DFT results

Formula; Space group; Case; lab value; Method; Calculated Eg [eV]
CdS; P63mc; +0.5% biaxial strain in the (10-10) plane; unstrained CdS (zincblende, F-43m): band gap = 2.4 eV (300 K, direct); LDA; 0.81
MnNiF4; Cmmm; -2.4% uniaxial strain along [100]; -; PBE+U; 3.22
Pt5InP; P4/mmm; -; -; WC; 0.00
BaSiN2; P-6m2; -; BaSiN2 (Cmce): optical gap = 4.1 eV (roughly, at an unstated temperature); GGA-PBEsol; 0.00
HfSiO4; Cmmm; -; HfSiO4 (amorphous): band gap = 6.0 eV; r²SCAN; 2.45
hieratite (K2SiF6); -; biaxial ε∥ = +3%, (001) plane; unstrained K2SiF6 (Fm-3m): optical gap = 9.6 eV (powder, 7.3 K, exciton peak in synchrotron VUV luminescence excitation spectrum); LDA; 6.64
HfWO5; I4mm; at 2.5 gigapascals; -; GLLB-SC; 3.51
CaSnO2; P4mm; -; -; HSE06@PBE; 2.25
ZrSiO4; I-4m2; -; ZrSiO4 (body-centred tetragonal, I41/amd): band gap = 6.5 eV (approximate experimental value); r2SCAN+rVV10; 3.78
In3P2As; P3m1; -; -; WC; 0.22
YSc2AlN4; Pm; -; -; GW (G0W0 from PBEsol); 2.56
monoclinic InSe; -; -; InSe (γ): band gap = 1.25 eV (direct, bulk); GW (G0W0 from PBE); 1.02
PtCu3Al4; P4/mmm; biaxial ε∥ = -1.5%, (001) plane; -; GGA-PBE; 0.00
B3 AlSb; -; keeping the GaSb lattice; unstrained AlSb (zincblende, F-43m): band gap = 1.58 eV (300 K); r²SCAN; 1.46
Hf3S4Se2; -; sheet, isotropic in-plane strain of +0.75%; -; r²SCAN; 1.42
Hg2Zn2S3Se; P3m1; keeping the Cd2Zn2S3Se lattice; -; LDA; 0.00
SrPbTi2O6; Fm-3m; -; Pb0.5Sr0.5TiO3 (alloy): optical gap = 3.55 eV (film); HSE06; 3.31
W5Ge3; P63/mcm; biaxial ε∥ = +0.5%, (10-10) plane; -; GGA-PBEsol; 0.00
CsAgO; I4/mmm; initial space group I4/mmm; -; HSE06@PBE; 2.90
GeSi5C5Sn; P3m1; +1% equibiaxial strain in (0001), other strain components zero; -; GFN1-xTB (tight binding); 0.00
Si5GeN8; Cc; -; -; GGA-PBEsol; 4.03
AlB5N4As2; P3m1; keeping the AlB5N4P2 lattice; -; vdW-DF-cx; 0.00
MgZnO2; Ama2; -; MgZnO2 (alloy, P63mc): band gap = 4.5 eV (film); HSE06@PBE; 3.55
TiMo3Se4Te4; P3m1; biaxial ε∥ = -1%, (0001) plane; -; SCAN; 0.00